Crystal	Symmetry	Functional	R2SCAN gap without the coupling [eV]	measured
Na4BiInO6	C2, no. 5	DFT (r2SCAN)	2.08	-
C10H7FN2O2	P2_1, no. 4	DFT (r2SCAN)	2.53	-
C26H24Cl6Ga2P2	P-1	DFT (r2SCAN)	4.11	-
AgSbF6	Fm-3m, no. 225	DFT (r2SCAN)	2.20	-
Y5AgSe8	F-43m, no. 216	DFT (r2SCAN)	2.02	-
RbBe2InF8	C2/m, no. 12	DFT (r2SCAN)	6.01	-
Cs2RbSiF7	Cmmm, no. 65	DFT (r2SCAN)	6.60	-
RbNa2BiCl6	R3, no. 146	DFT (r2SCAN)	4.48	-
CsCuS	Pnma, no. 62	DFT (r2SCAN)	1.65	-
Cs5RbCl6	C2/m	DFT (r2SCAN)	5.57	-
Ce2Te7O17Br2	P2/c, no. 13	DFT (r2SCAN)	1.27	-
C9H7CrO3	P-1, no. 2	DFT (r2SCAN)	2.18	-
wurtzite InN	P63mc	DFT (r2SCAN)	0.07	band gap = 0.7 eV (photoluminescence)
WMoTe2Se2	P3m1	DFT (r2SCAN)	0.38	-
Ag2Nb4O11	Cc, no. 9	DFT (r2SCAN)	2.53	Ag2Nb4O11 (R3c): band gap = 3.1 eV
CaAl4Si2O11	Cc, no. 9	DFT (r2SCAN)	6.33	-